Simulation summary

LiSi2B (P2_12_12_1), no spin by r2SCAN -> density 2.34 g/cm³, cohesive energy 4.36 eV/atom
ZnLiAs (P6_3mc) by r2SCAN -> bulk modulus 61 GPa
Cr4Ge2O9 (C2) by r2SCAN+U -> volume 11 Å³ per atom
Mn5Br12 (P1) by r2SCAN+U+rVV10 (remark: the magnetic order is undecided) -> largest atomic moment 4.51 μB, magnetisation 0.57 T, size of the spin polarisation at Fermi level 100 %, lead of parallel spins over the best other order 1.8 meV per magnetic atom
Mo2Rb3Br9 (P6_3/mmc) by r2SCAN+rVV10 -> formation energy -1.3 eV per atom
HfLi2TeO6 (R3) by r2SCAN+rVV10 -> formation energy -2.4 eV per atom
ScNaF4 (I4_1/amd) by r2SCAN -> volume 11 Å³ per atom [measured: ScNaF4 (P31): volume = 12.50 Å³/atom (293 K, diffraction)]
Ni2P (Fm-3m) by PBE -> calculated band gap 0.0 eV [measured: Ni2P (P-62m): band gap = 0 eV (metallic, no gap)]
LiInO2 (R-3m) by r2SCAN -> volume 11 Å³ per atom
Cm2NiRu3 (R-3m) by r2SCAN -> formation energy -0.3 eV per atom
Fe3ScO6 (P-1) by r2SCAN+U -> formation energy -2.2 eV per atom
FeTiTaO6 (P42nm) by r2SCAN+U -> volume 11 Å³ per atom
PuCr2O7 (Cmc2_1) by r2SCAN -> density 6.53 g/cm³, cohesive energy 5.34 eV/atom
WGdO4Cl (C2/m) by r2SCAN+rVV10 -> volume 18 Å³ per atom
Al3NiMgLu (Cmcm) by PBE -> net magnetic moment 0.0 μB per atom
Pb2MnReO6 (P2/c) by r2SCAN+U -> net magnetic moment 0.0 μB per atom
Na2RhCdIn (R3m) by r2SCAN+rVV10 -> volume 20 Å³ per atom
Mn3Na2Cl8 (R-3m), compare: mixture by LDA -> volume in LDA 21.82 Å³ per atom, formation energy in LDA -1.305 eV per atom, largest moment on an atom in LDA 4.24 μB [measured: volume = 24.19 Å³/atom (diffraction)]
Co2O5P (P1) by r2SCAN+U -> largest atomic moment 2.74 μB, magnetisation 0.00 T
ordered PbZr0.5Ti0.5O3 (P4mm) by PBE -> formation energy -2.4 eV per atom
CsFeTiO4 (Pmma) by r2SCAN -> density 3.33 g/cm³, cohesive energy 5.48 eV/atom
Mn3AgRbSe4 (P2) by r2SCAN+rVV10 -> calculated band gap 1.6 eV
NaLu2HF6 (P-6) by a learned potential, on a structure that the potential relaxed and DFT didn't -> volume by a learned potential, on a structure that it relaxed and DFT didn't 11.72 Å³ per atom, formation energy by a learned potential, on a structure that it relaxed and DFT didn't -3.621 eV per atom, energy above rivals by a learned potential, on a structure that it relaxed and DFT didn't 33 meV per atom
PdK2C2 (P-3m1) by r2SCAN -> density 2.91 g/cm³, energy above competing phases -25 meV/atom, cohesive energy 4.27 eV/atom